1. 15R-ZnS (R3m): DFT (PBE) static dielectric constant 9.3; vs expt.: ZnS (β, F-43m): static permittivity = 8.6 (300 K)
2. TaNb$_{6}$C$_{7}$ (#187): DFT (PBE) volume 11.6 Å³/atom
3. InGa$_{6}$Sb$_{7}$ (#160), -2% uniaxial deformation along [11-20]: DFT (PBE) volume 30.6 Å³/atom
4. InAlO$_{3}$ (#194), +1% strain along [0001], no Poisson relaxation: DFT (PBEsol) strain energy per atom 0.901 meV/atom, uniaxial normal stress (compression negative) 3.098 GPa
5. VWSSe$_{3}$ (#156): rev-vdW-DF2 formation energy from the elements -0.72 eV per atom
6. La$_{2}$TiScO$_{6}$ (#123): DFT (PBE) DOS near E$_{F}$ (about ±0.2 eV) 0.445 states/eV per atom
7. ordered In$_{0.6}$Al$_{0.4}$P$_{0.8}$Sb$_{0.2}$ (#8): GW (G0W0 from PBEsol) theoretical direct band gap 1.386 eV
8. TiNbCSn (#156), at 0.5 GPa: optB86b-vdW mean Fermi velocity ⟨v$_{F}$⟩ 2.600 10⁵ m/s
9. NiAg (#166): MACE-MPA-0 (machine-learned potential) volume 14.5 Å³/atom
10. CaPbCrNbO$_{6}$ (#216): DFT (r2SCAN) (remark: doubtful) m$_{h}$* (harmonic average over directions) 2.539 m_0
11. RbCaInP2 (P-4m2), -2.4% biaxial strain in the (001) plane: DFT (PBEsol) theoretical direct band gap 1.090 eV
12. Zn4SSeTe2 (P-42m): DFT (LDA) formation energy from the elements -0.57 eV per atom
13. cubic antiperovskite Ca$_{3}$NP: PBE0@PBE theoretical energy gap 2.53 eV
14. RbAuSe (Cmcm): HSE06@PBE theoretical direct band gap 2.789 eV
15. NiRhCl$_{6}$ (#5): DFT (PBE) (remark: doubtful: it includes the strain energy of another functional's geometry) formation energy from the elements -0.64 eV per atom
16. gamma-Si$_{3}$N$_{4}$: HSE06@PBE theoretical direct band gap 4.691 eV; vs expt.: band gap = 5.05 eV
17. ordered Zr$_{0.5}$Ti$_{0.5}$PdSi$_{2}$ (#6): vdW-DF-C09 DOS near E$_{F}$ (about ±0.2 eV) 0.306 states/eV per atom
18. cubic AlP: DFT (PBEsol) m$_{h}$* (harmonic average over directions) 0.345 m_0
19. ZrSi2 (I4/mmm): r²SCAN+rVV10 (remark: doubtful: it includes the strain energy of another functional's geometry) formation energy from the elements -0.37 eV per atom; vs expt.: ZrSi2 (Cmcm): formation enthalpy = -159 kJ/mol (298 K)
20. Sr$_{2}$TiIrO$_{6}$ (#87): MACE-MPA-0 (machine-learned potential) volume 12.5 Å³/atom
21. Li$_{2}$PdO$_{2}$ (#71), using the Li$_{2}$CuO$_{2}$ cell parameters: DFT (r2SCAN) (remark: without LO-TO splitting) highest optical phonon frequency at Γ 701 cm^-1
22. CdSiN2 (P3m1): PBE+D3 (remark: doubtful: it includes the strain energy of another functional's geometry) formation energy from the elements -0.22 eV per atom
23. ordered CsPbCl$_{1.5}$Br$_{1.5}$ (#47), +0.8% uniaxial deformation along [010]: SevenNet-0 (machine-learned potential) volume 40.8 Å³/atom
24. SnPtTe4 (P2/m), -2% biaxial strain in the (010) plane: rev-vdW-DF2 (remark: doubtful) DOS near E$_{F}$ (about ±0.2 eV) 0.412 states/eV per atom
25. LiLaVAs2 (Pmmm), spins ferromagnetic: DFT (LDA) net magnetization 0.34 μB/atom
26. Pb$_{3}$P$_{2}$As$_{4}$I$_{4}$ (#156): SCAN (remark: doubtful: the average over energy may be far from the value at the Fermi level itself, and can even change the other way) DOS near E$_{F}$ (about ±0.4 eV) 0.601 states/eV per atom
27. LiFeS$_{2}$ (#12): DFT (PBEsol) density 3.831 g/cm3, average nearest-neighbor distance 2.334 Å, lattice constant a 5.837 Å, lattice parameter b 3.381 Å, cell parameter along the c axis 5.575 Å, lattice angle β of the conventional cell 90.10 deg
28. SnGeSTe (R3m): rev-vdW-DF2 volume 26.3 Å³/atom
29. CoNiGeSi (#4), (010) plane strained biaxially by -1%: DFT (PBE) DOS near E$_{F}$ (about ±0.2 eV) 0.473 states/eV per atom, strain energy per atom 1.895 meV/atom, mean in-plane stress (negative in compression) -2.536 GPa
30. ordered In$_{0.75}$Ga$_{0.25}$P$_{0.25}$As$_{0.75}$ (#6), (100) plane strained biaxially by -1.2%: DFT (PBEsol) volume 25.8 Å³/atom
31. NaCrO$_{2}$ (#12), (001) plane strained biaxially by -3%: DFT (PBEsol) lattice constant a 4.894 Å, lattice parameter b 2.891 Å, cell parameter along the c axis 5.679 Å, density 4.635 g/cm3, average nearest-neighbor distance 2.060 Å, smallest first-neighbour distance of sodium 2.302 Å
32. Ga$_{3}$Al$_{3}$N$_{5}$As (#8), (001) plane strained biaxially by -1%: DFT (PBE) lattice constant a 12.20 Å, lattice parameter b 3.265 Å, cell parameter along the c axis 7.935 Å, density 4.746 g/cm3, average nearest-neighbor distance 1.979 Å, smallest first-neighbour distance of gallium 1.958 Å